First-principles data

Formula; Space group; System; measured; Method; Remark; Result
orthorhombic NiGe; Pnma, No. 62; -; -; WC; -; electronic density of states near the Fermi level (within about 0.2 eV) 0.328 states/eV per atom
Ta3Tl; P4/mmm; at 3 GPa; -; HISS; -; "electronic density of states near the Fermi level (within about 0.2 eV) 0.369 states/eV per atom; mean carrier speed at the Fermi energy 4.633 10⁵ m/s"
CaPtAl; P-62m, No. 189; -; -; rSCAN; -; electronic density of states near the Fermi level (within about 0.2 eV) 0.400 states/eV per atom
SrScNiAs2; I-4m2, No. 119; -; -; DFT-LDA; -; electronic density of states near the Fermi level (within about 0.2 eV) 0.663 states/eV per atom
FeSi2; Fm-3m; +3.6% biaxial strain in the (001) plane; -; DFT-LDA; -; "electronic density of states near the Fermi level (within about 0.2 eV) 0.826 states/eV per atom; mean carrier speed at the Fermi energy 4.186 10⁵ m/s; E(ε) − E(0) 17.29 meV/atom; average in-plane stress (tensile positive) 6.992 GPa"
PdMn8; I4/mmm, No. 139; -; -; optB88-vdW; -; electronic density of states near the Fermi level (within about 0.2 eV) 1.313 states/eV per atom
LaNiSi; I4_1md, No. 109; -; -; OFR2; -; electronic density of states near the Fermi level (within about 0.2 eV) 0.769 states/eV per atom
NbWSe4; P2/m, No. 10; -; -; HSE; -; electronic density of states near the Fermi level (within about 0.2 eV) 0.374 states/eV per atom
Sr2AgGa3; P-6m2, No. 187; -; -; MS2; -; electronic density of states near the Fermi level (within about 0.2 eV) 0.694 states/eV per atom
Y2Pt2In; Immm; -; -; WC; -; electronic density of states near the Fermi level (within about 0.2 eV) 0.597 states/eV per atom
HfPtCu2; P4/mmm; -; -; GGA-PBEsol; -; "electronic density of states near the Fermi level (within about 0.2 eV) 0.910 states/eV per atom; mean carrier speed at the Fermi energy 3.200 10⁵ m/s; modulus of rigidity (Hill average) 32.90 GPa; Young's modulus (Voigt–Reuss–Hill average) 92.85 GPa; elastic stiffness coefficient c11 226.6 GPa; elastic stiffness coefficient c12 194.0 GPa"
SrLaAg2P2; P-3m1, No. 164; -; -; DFT-LDA; -; electronic density of states near the Fermi level (within about 0.2 eV) 0.380 states/eV per atom
Sc2ZrN3; Immm, No. 71; -; -; HSE; -; "electronic density of states near the Fermi level (within about 0.2 eV) 0.162 states/eV per atom; modulus of rigidity (Hill average) 182.3 GPa; Young's modulus (Voigt–Reuss–Hill average) 435.2 GPa; Poisson's ratio (Voigt–Reuss–Hill average) 0.194; longitudinal wave velocity of the polycrystalline aggregate 9.435 km/s; polycrystalline transverse sound velocity 5.816 km/s"
LaPd2Ga; R-3m, No. 166; -; -; SCAN+rVV10; -; "electronic density of states near the Fermi level (within about 0.2 eV) 0.511 states/eV per atom; mean carrier speed at the Fermi energy 5.810 10⁵ m/s"
NbNi2Si2; I4/mmm, No. 139; -; -; HSE; -; "electronic density of states near the Fermi level (within about 0.2 eV) 0.289 states/eV per atom; modulus of rigidity (Hill average) 95.76 GPa; Young's modulus (Voigt–Reuss–Hill average) 249.7 GPa; elastic stiffness coefficient c11 299.7 GPa; elastic stiffness coefficient c12 159.8 GPa; elastic stiffness coefficient c13 163.6 GPa"
Mg2Zr2Li; I4/mmm, No. 139; -; -; HSE12; doubtful: it relaxed to a cell whose proportions differ from the given one's by over 8%; "electronic density of states near the Fermi level (within about 0.2 eV) 0.476 states/eV per atom; modulus of rigidity (Hill average) 40.81 GPa; Young's modulus (Voigt–Reuss–Hill average) 99.63 GPa; elastic stiffness coefficient c11 105.7 GPa; elastic stiffness coefficient c12 38.56 GPa; elastic stiffness coefficient c13 43.08 GPa"
V2Os3; I4/mmm, No. 139; -; -; PBEsol+SOC; -; electronic density of states near the Fermi level (within about 0.2 eV) 0.876 states/eV per atom
HfFeCoGa; F-43m, No. 216; -; -; DFT-LDA; -; "electronic density of states near the Fermi level (within about 0.2 eV) 0.196 states/eV per atom; mean carrier speed at the Fermi energy 2.556 10⁵ m/s"
Sr2PtZn; R3m; -; -; DFT-LDA; -; "electronic density of states near the Fermi level (within about 0.2 eV) 0.511 states/eV per atom; mean carrier speed at the Fermi energy 5.272 10⁵ m/s"
L12 Mn3Ge; Pm-3m; +2.4% uniaxial strain along [001], other dimensions held; unstrained Mn3Ge (Pm-3m): ordered moment = 0.87 μB (powder, for Mn, saturation magnetisation per Mn); DFT-LDA; -; "electronic density of states near the Fermi level (within about 0.2 eV) 1.334 states/eV per atom; mean carrier speed at the Fermi energy 1.398 10⁵ m/s; spin polarisation in the vicinity of the Fermi level -44.72 %; highest spin magnetic moment among all atomic sites 2.355 Bohr magnetons"
NdFeSi3; I4mm, No. 107; -; -; PBEsol+SOC; -; "electronic density of states near the Fermi level (within about 0.2 eV) 1.422 states/eV per atom; highest spin magnetic moment among all atomic sites 2.848 Bohr magnetons; largest single-atom μ_orb (magnitude) 1.970 Bohr magnetons"
W2Ti; Cmmm, No. 65; -; -; r²SCAN; -; "electronic density of states near the Fermi level (within about 0.2 eV) 1.061 states/eV per atom; Drude ħω_p (rms average over x, y and z) 6.497 eV; ρ0λ averaged over transport directions 6.259 10⁻¹⁶ Ω m²"
Pd5Al3; Cmmm, No. 65; constrained to the Ni5Al3 lattice; -; HSE; -; electronic density of states near the Fermi level (within about 0.2 eV) 0.202 states/eV per atom
V2TiSiC4; P3m1; on the lattice of Ta2TiSiC4; -; vdW-DF3-opt1; -; electronic density of states near the Fermi level (within about 0.2 eV) 0.629 states/eV per atom